At the MS2 level, CdAuCsSe2 (Cmme) (remark: doubtful: it includes the strain energy of another functional's geometry) shows an enthalpy of formation of -0.70 eV per atom. At the PBEsol level, Co4FeGe3 (P4/mmm) shows a computed band gap Eg of 0.00 eV. According to HSE06, hexagonal LiO (P6_3/mmc) ((0001) in-plane biaxial strain of +0.8%) has a computed band gap Eg of 4.28 eV. Experiment gives unstrained LiO (P63/mmc) an optical gap of 3.0 eV (powder, 295 K, UV/Vis diffuse reflectance). At the PET-OMat-S (machine-learned potential) level, Ag3Mg2Ba (P6/mmm) shows a volume per atom of 24.6 Å³/atom. At the PBEsol level, NiRu2W (P4/mmm) (-2% axial strain in the [001] direction) shows a volume per atom of 13.1 Å³/atom. According to r²SCAN+rVV10, Ni2Re (Cmcm) has a N(E) within ~0.2 eV of EF of 0.670 states/eV per atom. At the r²SCAN level, GaMn3Hf2 (R-3m) ((0001) in-plane biaxial strain of -0.5%) shows a cell parameter a of 4.854 Å, a c-axis length of 12.55 Å, a density of 11.51 g cm⁻³, an avg. NN distance rNN of 2.582 Å, a shortest Hf–neighbor distance in the first coordination shell of 2.846 Å and a maximum first-shell Hf–neighbour separation r_max of 3.052 Å. At the MACE-MPA-0 (machine-learned potential) level, orthorhombic RuB2 (+1% biaxial strain in (100), no Poisson relaxation) shows a lowest zone-center optical phonon frequency (negative if imaginary) of 138.9 1/cm. According to WC, GaCoCuSc (F-43m) (in the unit cell of ScIrCoGa) has a net magnetization of 0.00 μB/atom. At the HSE06 level, TiBaP2 (R-3m) shows a computed band gap Eg of 0.00 eV. According to PBEsol, TiZr2Mg (P4/mmm) (remark: without LO-TO splitting) has an ω_max(Γ) of 253 1/cm. According to rVV10, Ga6Se5S (P3m1) has a volume per atom of 25.1 Å³/atom. At the r²SCAN level, InCu5 (C2/m) ((001) in-plane biaxial strain of -1.5%) shows a maximum first-shell Cu–neighbour separation r_max of 2.804 Å and a perpendicular strain ε⊥ along the (001) normal of 1.202 %. According to LDA, Zr3HfS3Se5 (P3m1) (remark: doubtful: the gap is so narrow that the bands may be inverted) has a conduction-band effective mass of 0.50 m₀. According to LDA, Ta2AgPt5 (P4/mmm) (remark: doubtful: it includes the strain energy of another functional's geometry) has an enthalpy of formation of -0.59 eV per atom. At the PBEsol level, ordered CdS0.4Te0.6 (Imm2) (remark: doubtful: the gap is so narrow that the bands may be inverted) shows a directional harmonic mean hole mass ⟨1/mh*⟩⁻¹ of 0.398 m₀. According to r²SCAN, chalcopyrite-type BeSiP2 has an enthalpy of formation of -0.45 eV per atom. According to PBEsol, SnBaTeO6 (P-6c2) has a conduction-band effective mass of 0.46 m₀. At the SOGGA level, ordered W0.5Mo0.5Pt (P4/mmm) shows a θD from the mean sound velocity of 404.0 K. At the HSEsol level, GaSc2N3 (P2/m) shows a computed band gap Eg of 1.61 eV. According to PBEsol, PdSr2TeO6 (C2/m) has a compression modulus of 118 GPa. At the r²SCAN level, PdSrBr6 (R-3m) shows a computed band gap Eg of 0.49 eV. According to PBEsol, Ga3PdIr2 (P4/mmm) has a lowest zone-center optical phonon frequency (negative if imaginary) of 53.85 1/cm, a ρab (phonon-limited, 300 K) of 16.18 μΩ-cm, a phonon resistivity ρph parallel to c at T = 300 K of 12.91 μΩ-cm, a λep of 0.466 and a conduction-electron mean free path at 300 K of 10.26 nm. According to evGW0@r²SCAN, Zn3SSe2 (I-4m2) ((001) in-plane biaxial strain of +1.6%) has a computed band gap Eg of 2.87 eV. At the MACE-MPA-0 (machine-learned potential) level, CdPdYGe2 (I-4m2) shows a compression modulus of 90 GPa. At the PBEsol level, VWRhPt (Pmmm) (+4.5% shear strain between [100] and [001]) shows a N(E) within ~0.2 eV of EF of 0.553 states/eV per atom, a ⟨vF⟩ of 5.735 10⁵ m/s, an E(ε) − E(0) of 17.05 meV/atom and a τ_shear of 8.672 GPa. At the r²SCAN level, Ti4N3 (Cmmm) (-2.25% axial strain in the [010] direction) shows a N(E) within ~0.2 eV of EF of 0.484 states/eV per atom, an E(ε) − E(0) of 5.149 meV/atom and a σ_uniaxial (tensile > 0) of -7.093 GPa. At the PBEsol level, AlV3 (P4/mmm) ((100) in-plane biaxial strain of -1.6%) shows a N(E) within ~0.2 eV of EF of 0.755 states/eV per atom, a ⟨vF⟩ of 2.735 10⁵ m/s, an E(ε) − E(0) of 5.981 meV/atom and a mean in-plane stress σ∥ (positive = tensile) of -4.420 GPa. According to LDA, Sc3CoAl3Ge2 (P-62m) (+0.5% biaxial strain in the (10-10) plane) has a volume per atom of 16.0 Å³/atom. At the LDA level, GaIrGe (F-43m) (remark: without LO-TO splitting) shows an ω_max(Γ) of 180 1/cm. At the AM05 level, YIn2Sc2N5 (R-3m) shows a computed band gap Eg of 0.64 eV. According to HSE06, ZnGaHf (Imma) has a N(E) within ~0.2 eV of EF of 0.422 states/eV per atom.